Calculated properties

formula	symmetry	system	theory	calculated energy gap [eV]	measured
SrBi2O6	P-31m	-	r2SCANh	2.67	optical gap 2.0 eV (diffuse reflectance)
InSb2S4Cl	C2/m	on the r2SCAN+rVV10 structure	DD-RSH-CAM with spin-orbit coupling	2.27	band gap 1.8 eV (UV-vis diffuse reflectance)
zincblende beryllium telluride	-	-	r2SCAN+rVV10	2.29	band gap 2.8 eV (indirect)
rocksalt rubidium hydride	Fm-3m	-	HSE06 hybrid DFT	3.91	optical gap 4.91 eV (at an unstated temperature, by optical transmission)
rocksalt barium monoxide	Fm-3m	on the r2SCAN structure	G₀W₀@r2SCAN	3.84	band gap 4.0 eV (rocksalt)
Ca10Ge16B6O51	Pba2	-	r2SCANh	4.82	-
gamma-silver tungsten oxide	-	-	B3LYP	3.67	band gap 3.21 eV (powder, diffuse reflectance)
Rb5Li6B11O22	C2	on the r2SCAN structure	G₀W₀@PBE	7.49	-